r2SCAN+D3(BJ) predicts that trigonal WMoS2Se2 (space group P-3m1) (uniaxially strained by -0.5% along [1-100]) has a hole effective mass (harmonic mean over directions) of 1.129 m_0, an energy relative to the unstrained structure of 0.347 meV atom⁻¹ and a tension-positive uniaxial stress of -1.047 GPa.

MACE-MPA-0 (machine-learned potential) predicts that monoclinic In3GaAl2N6 (space group Cm) (+2.4% (001) biaxial strain, out-of-plane dimension fixed) has an energy relative to the unstrained structure of 13.80 meV atom⁻¹ and an average in-plane stress (σxx + σyy)/2 (tensile > 0) of 6.640 GPa.

GGA-PBEsol predicts that orthorhombic GaAl2AsSb2 (space group Imm2) (at a pressure of 6 GPa) (remark: without LO-TO splitting) has a highest optical phonon frequency at Γ of 389 1/cm.

GGA-PBEsol gives tetragonal Pb3Zr2S7 (space group I4/mmm) an a of 4.942 Å, a c of 24.02 Å, a crystal density of 5.823 g/cm^3 and an avg. NN distance rNN of 2.598 Å.

LDA predicts that cubic ordered Al0.75In0.25P (space group P-43m) has a computed E_gap of 1.65 eV.

LAK predicts that MnSe (space group R-3m) has a cell volume per atom of 20.9 A^3/atom. Experiment gives MnSe (P63mc) a volume of 24.70 Å³/atom (diffraction).

r²SCAN predicts that tetragonal Ga3AsSb2 (space group I-4m2) (uniaxially strained by -1.2% along [001]) has an energy relative to the unstrained structure of 0.912 meV atom⁻¹ and a tension-positive uniaxial stress of -0.825 GPa.

r2SCAN+rVV10 predicts that rhombohedral Rh2Pt (space group R32) (remark: doubtful: it includes the strain energy of another functional's geometry) has an enthalpy of formation of 0.06 eV/atom.

LDA (VWN) predicts that cubic ZrO2 (space group Fm-3m) has a computed smallest valence-to-conduction band gap at the same k-point of 3.705 eV. As measured, ZrO2 (monoclinic, P21/c) has a smallest direct gap of 5.3 eV (electron energy loss spectroscopy).

GGA-PBEsol predicts that PtPdTe4 (space group P2/m) (+2% biaxial strain in the (001) plane, other dimensions held) has a DOS near EF (about ±0.2 eV) of 0.445 states/eV per atom, an energy relative to the unstrained structure of 8.739 meV atom⁻¹ and an average in-plane stress (σxx + σyy)/2 (tensile > 0) of 2.745 GPa.

r²SCAN gives CuSbSe2 (space group R3m) a DOS near EF (about ±0.2 eV) of 0.463 states/eV per atom and a ⟨vF⟩ of 4.142 10⁵ m/s.

PBE+D3(BJ) predicts that MoWS2Te2 (space group P-6m2) has an a of 3.308 Å, a c of 12.98 Å, a crystal density of 8.091 g/cm^3, an avg. NN distance rNN of 2.567 Å, a minimum distance from Te to its nearest neighbors of 2.690 Å and a longest Te bond length in the first coordination shell of 2.690 Å.

PET-OMat-S (machine-learned potential) predicts that rhombohedral Cu3Zn (space group R-3m) has a cell volume per atom of 12.4 A^3/atom.

GGA-PBEsol gives rhombohedral ordered Ga0.8Al0.2N (space group R-3m) a computed E_gap of 1.07 eV. Experiment gives Ga0.8Al0.2N (alloy, wurtzite, P63mc) a band gap of 3.88 eV (film, 295 K, optical transmission).

PET-OMat-S (machine-learned potential) predicts that PtTiSi (space group F-43m) has a cell volume per atom of 16.6 A^3/atom.

GGA-PBEsol predicts that cubic HgTe (space group F-43m) has a Hill-averaged shear modulus GH of 13.92 GPa, an E_VRH of 37.59 GPa, an elastic constant C11 of 52.23 GPa, an elastic constant C12 of 36.74 GPa, an elastic constant C44 of 20.59 GPa and a VRH Poisson's ratio of 0.350. In experiments on it, the shear modulus is 14.7 GPa, the Young's modulus is 39.4 GPa (290 K, Hill average from single-crystal stiffnesses), the C11 is 54.1 GPa (300 K), the C12 is 36.76 GPa (single crystal, 290 K, ultrasonic), the C44 is 20.4 GPa (single crystal, 290 K) and the Poisson's ratio is 0.35 (290 K, Hill average from single-crystal stiffnesses).

r²SCAN gives monoclinic YIn2N3 (space group C2/c) (-1.5% (001) biaxial strain) (remark: doubtful) a hole effective mass (harmonic mean over directions) of 0.544 m_0.

HSE06 gives GeZnO2 (space group P3m1) a computed smallest valence-to-conduction band gap at the same k-point of 1.634 eV.

MACE-MPA-0+D3(BJ) (machine-learned potential) predicts that Cu2GaAlTe4 (space group I-4) (-1.2% uniaxial strain along [100]) has an energy relative to the unstrained structure of 0.459 meV atom⁻¹ and a tension-positive uniaxial stress of -0.444 GPa.

PET-OMat-S (machine-learned potential) gives trigonal ordered Mg0.5Hg0.5O (space group P3m1) a bulk modulus B0 of 90 GPa.

GGA-PBEsol gives CuAu-ordered AgInSe2 (+3% (110) biaxial strain) an energy relative to the unstrained structure of 5.384 meV atom⁻¹ and an average in-plane stress (σxx + σyy)/2 (tensile > 0) of 1.101 GPa.

HSE06@PBE predicts that trigonal Te2MoO9 (space group P-3m1) (at a pressure of 15 GPa) has a computed E_gap of 2.68 eV.

WC predicts that tetragonal Na2La2Ti3O10 (space group I4/mmm) (at a pressure of 8 GPa) has a computed E_gap of 2.05 eV. Experiment gives Na2La2Ti3O10 (I4/mmm) at ambient pressure a band gap of 3.5 eV (powder).

GGA-PBEsol predicts that trigonal Mg2ZnO3 (space group P-3m1) (+1% (0001) biaxial strain) has an ε⊥ (normal to the (0001) plane) of -0.536 %.

PBE0 predicts that hexagonal GaP (space group P6_3mc) (same cell size and shape as GaAs) has a computed smallest valence-to-conduction band gap at the same k-point of 2.081 eV. Experiment gives GaP (P63mc) a band gap of 2.19 eV (nanostructure, film, 10 K, photoluminescence excitation).

PET-OMat-S (machine-learned potential) predicts that rock-salt PbS (space group Fm-3m) (at 4 GPa) has a cell volume per atom of 25.3 A^3/atom. Measurements on PbS (Fm-3m) at ambient pressure find a volume of 26.06 Å³/atom (250 K, diffraction).

GGA-PBEsol gives tetragonal K2LiFeH6 (space group P4/mmm) (remark: without LO-TO splitting) a highest optical phonon frequency at Γ of 1639 1/cm.

GGA-PBEsol predicts that orthorhombic Fe2PtPd (space group Pmm2) (magnetic ordering: ferromagnetic) has a DOS near EF (about ±0.4 eV) of 0.833 states/eV per atom, a spin polarization near the Fermi level of -45.57 % and a largest atomic spin magnetic moment of 2.976 μ_B.

GGA-PBEsol predicts that cubic ordered Sr0.25Ca0.75F2 (space group Pm-3m) (uniaxially strained by +2% along [111]) has an a of 5.529 Å, a crystal density of 3.537 g/cm^3, an avg. NN distance rNN of 2.369 Å, a minimum distance from F to its nearest neighbors of 2.361 Å, a longest F bond length in the first coordination shell of 2.842 Å and a strain averaged over the two transverse directions of -0.642 %.

LDA predicts that InTe (space group R3m) has a bulk modulus B0 of 31 GPa. When InTe (I4/mcm) is measured, the bulk modulus is 28.7 GPa (high-pressure diffraction).

GGA-PBEsol predicts that an atomically thin sheet of Nb2WMoS6Se2 (in-plane strain: -0.75%, biaxial) (remark: doubtful) has a work function of 5.90 eV.

GFN1-xTB (tight binding) predicts that wurtzite SiC (uniaxially strained by -1% along [0001]) has a computed E_gap of 2.76 eV. As measured, unstrained SiC (2H, P63mc) has a band gap of 3.3 eV.